{"formula": "Ti6TaAlC4", "sg": "P-6m2", "xc": "SOGGA", "calculated band gap [eV]": 0.00}
{"formula": "AlB2N3", "sg": "I-4m2, no. 119", "case": "under an applied pressure of 12 GPa", "xc": "r²SCAN", "remark": "without LO-TO splitting", "highest phonon wavenumber at q = 0 (without LO–TO splitting) [cm-1]": 1164}
{"formula": "Bi2CeLi3", "sg": "P-3m1, no. 164", "xc": "WC", "net spin moment [Bohr magnetons per atom]": 0.17}
{"formula": "Cd4SeTe3", "sg": "I-42m, no. 121", "xc": "HISS+SOC", "calculated E_g^dir [eV]": 1.538}
{"formula": "TaRh3", "sg": "P63/mmc", "xc": "PET-OMat-S (machine-learned potential)", "formation enthalpy [eV atom⁻¹]": -0.59}
{"formula": "β1-AlCu3", "case": "under uniaxial strain of +2% in the [001] direction", "xc": "LDA", "remark": "doubtful: the k-mesh, or the interpolation on it, may be too coarse", "energy difference ΔE with respect to the unstrained lattice [meV per atom]": 0.859, "uniaxial stress (tension positive) [GPa]": 0.465}
{"formula": "Ta2Pb", "sg": "I4/mmm", "xc": "PBEsol", "lowest optical-branch frequency at the BZ center (negative for an imaginary mode) [cm-1]": 119.5}
{"formula": "strontium peroxide (SrO2)", "sg": "Immm, no. 71", "case": "under an applied pressure of 7.5 GPa", "xc": "PBEsol", "remark": "without LO-TO splitting", "highest phonon wavenumber at q = 0 (without LO–TO splitting) [cm-1]": 923, "experimental value": "SrO2 (I4/mmm) at ambient pressure: highest zone-centre phonon = 865 cm⁻¹ (powder, Raman)"}
{"formula": "ZrHf3CN3", "sg": "Pmm2, no. 25", "xc": "PBEsol", "lowest optical-branch frequency at the BZ center (negative for an imaginary mode) [cm-1]": 106.6, "electron-phonon coupling parameter": 0.558, "electron mean free path at 300 K [nm]": 7.351}
{"formula": "Ca2SrP2", "sg": "P-3m1, no. 164", "xc": "PET-OMat-S+D3(BJ) (machine-learned potential)", "highest phonon frequency at q = 0 for the cell used in the calculation [cm-1]": 270.5}
{"formula": "Sc2ZnSeS3", "sg": "Cm, no. 8", "case": "constrained to the ZnGa2SeS3 lattice", "xc": "PBEsol", "static k value": 10.8}
{"formula": "cubic calcium metasilicate perovskite", "case": "under uniaxial strain of +1% in the [001] direction", "xc": "r²SCAN", "lowest optical-branch frequency at the BZ center (negative for an imaginary mode) [cm-1]": 225.4, "average electronic part of the relative permittivity": 3.550, "directionally averaged long-wavelength refractive index": 1.884, "optical birefringence (extraordinary minus ordinary)": 0.005, "experimental value": "unstrained CaSiO3 (wollastonite, P-1): refractive index = 1.632 (at 589 nm, single listed value), size of the birefringence = 0.014 (single crystal, at 589 nm)"}
{"formula": "Ta3ZrN4", "sg": "P-6m2", "xc": "HSE06", "remark": "doubtful: it includes the strain energy of another functional's geometry", "formation enthalpy [eV atom⁻¹]": -1.30}
{"formula": "HfSeTe", "sg": "P3m1", "case": "+3.6% uniaxial strain along [11-20]", "xc": "HSE06+D3(BJ)", "mean atomic volume [Å³/atom]": 26.5}
{"formula": "MgZrCo", "sg": "Cmcm", "case": "at 9 GPa", "xc": "r²SCAN", "mean atomic volume [Å³/atom]": 16.7}
{"formula": "Rb3Cs3H3BrCl2", "sg": "Cm, no. 8", "xc": "PBEsol", "electron band mass [m₀]": 0.49}